First-principles data

PW91 predicts that monoclinic ordered K₃Ta₀.₅Nb₀.₅Se₈ (C2, #5) has a computed minimum direct band gap of 0.730 eV. r²SCAN gives monoclinic ordered MgS₀.₅Se₀.₅ (Cm, #8) a computed minimum direct band gap of 3.592 eV. HSE06 gives orthorhombic ordered GeTe₀.₅Se₀.₅ (Pmc2₁, #26) ((001) biaxial strain, ε = -1.2%) (remark: doubtful: the step to a band edge, which was taken from another method's bands, may not hold here) a computed minimum direct band gap of 0.837 eV. PBE+D2 predicts that cubic Mg₄N (Pm3̄m, #221) has a formation enthalpy of -0.23 eV atom⁻¹. PBE gives hexagonal Li₂AgNbO₄ (P6̄m2, #187) (remark: doubtful: it includes the strain energy of another functional's geometry) a formation enthalpy of -1.62 eV atom⁻¹. PBE gives PdNi3 (C2/m) (+0.8% uniaxial strain along [001]) a net magnetic moment μ of 0.59 μ_B/atom. Experimentally, unstrained Ni0.75Pd0.25 (alloy, Fm-3m) has a saturation moment per atom of 0.59 μB. WC predicts that Tl2Ga2SeTe3 (Cmmm) (remark: doubtful: it includes the strain energy of another functional's geometry) has a formation enthalpy of -0.37 eV atom⁻¹. PBEsol predicts that orthorhombic Rb₂SnAs₂ (Ibam, #72) has a V/N of 35.9 Å^3/atom. As measured, it has a volume of 36.15 Å³/atom (diffraction). HSE06@PBE gives tetragonal Sr₂InTaO₆ (I4/m, #87) a computed band-gap energy of 6.06 eV. As measured, Sr2InTaO6 (P21/c) has a band gap of 3.84 eV (powder, diffuse reflectance). MACE-MPA-0 (machine-learned potential) gives rhombohedral Ni₂Cu₃ (R3̄m, #166) (+2% uniaxial strain parallel to [0001]) a strain energy Es of 3.511 meV/atom and a uniaxial normal stress (compression negative) of 4.872 GPa. PBE gives tetragonal SiZrO₄ (P4̄m2, #115) a V/N of 10.6 Å^3/atom. Experiment gives SiZrO4 (I41/amd) a volume of 10.93 Å³/atom (diffraction). PBE predicts that monoclinic SnGeSiN₄ (Pm, #6) ((100) biaxial strain, ε = +1.5%) (remark: doubtful) has a directional harmonic mean hole mass ⟨1/mh*⟩⁻¹ of 1.522 m₀. non-SCC DFTB (tight binding) predicts that moganite (SiO₂) (C2/c, #15) (+2% uniaxial strain parallel to [001]) has a strain energy Es of 0.769 meV/atom and a uniaxial normal stress (compression negative) of 0.978 GPa. LDA predicts that tetragonal ordered AlP₀.₅As₀.₂₅Sb₀.₂₅ (P4̄2m, #111) has a directional harmonic mean hole mass ⟨1/mh*⟩⁻¹ of 0.261 m₀, a Voigt–Reuss–Hill shear modulus of 42.38 GPa, a Young's modulus E in the Hill approximation of 107.0 GPa, a C11 of 114.2 GPa and a C12 of 55.63 GPa. PBEsol predicts that NiCu2Al2 (R3m) has a density ρ of 6.347 g/cm3, an avg. NN distance rNN of 2.504 angstrom, a unit cell dimension a of 2.684 angstrom, a length of lattice vector c of 30.16 angstrom and a mean distance between the nickel site and the 12 closest atoms of 2.577 angstrom. PBE+D3(BJ) gives trigonal ordered In₀.₂₅Ga₀.₅Al₀.₂₅Se (P3m1, #156) ((0001) biaxial strain, ε = +2%) a computed minimum direct band gap of 0.452 eV. PBEsol predicts that orthorhombic ZnSiN2 (Pna21) (+1.5% uniaxial strain along [100], other dimensions held) has a directional harmonic mean hole mass ⟨1/mh*⟩⁻¹ of 1.146 m₀, a strain energy Es of 2.573 meV/atom and a uniaxial normal stress (compression negative) of 5.509 GPa. PBEsol predicts that trigonal TiMoN₂ (P3m1, #156) has a unit cell dimension a of 2.842 angstrom, a length of lattice vector c of 16.48 angstrom, a density ρ of 7.421 g/cm3, an avg. NN distance rNN of 2.129 angstrom, a shortest bond length from Mo to its first coordination sphere of 2.163 angstrom and a d_max from Mo to its first coordination shell of 2.171 angstrom. r²SCAN predicts that Cd2PbSnS4 (Cmmm) has a density ρ of 6.166 g/cm3, an avg. NN distance rNN of 2.817 angstrom, a unit cell dimension a of 8.033 angstrom, a b of 11.34 angstrom, a length of lattice vector c of 4.014 angstrom and a mean distance between the cadmium site and the 6 closest atoms of 2.838 angstrom. r²SCAN predicts that a sheet of Sb2Te3 (-0.5% biaxial strain in its plane) has a VBM depth below vacuum of 4.91 eV. r2SCAN+rVV10 predicts that wurtzite HgTe (from an initial WZ structure) has a formation enthalpy of -0.15 eV atom⁻¹. When HgTe (F-43m) is measured, the formation enthalpy is -7.6 kcal/mol (298 K). HSE06@PBE gives Sn2Sb2O7 (P21/c) a computed band-gap energy of 2.49 eV. AM05 predicts that cubic ordered Cd₀.₇₅Zn₀.₂₅ (Pm3̄m, #221) has a V/N of 19.2 Å^3/atom. SevenNet-l3i5 (machine-learned potential) predicts that orthorhombic ordered Ba₀.₅Sr₀.₅ZrO₃ (Amm2, #38) ((001) biaxial strain, ε = +4.5%) has a V/N of 16.0 Å^3/atom.